LiMoO2(AsO4) (P21): theory against experiment

Volume: lab: 12.50 Å³/atom (298 K, diffraction) | calculated: DFT (r2SCAN) 12.59 Å³/atom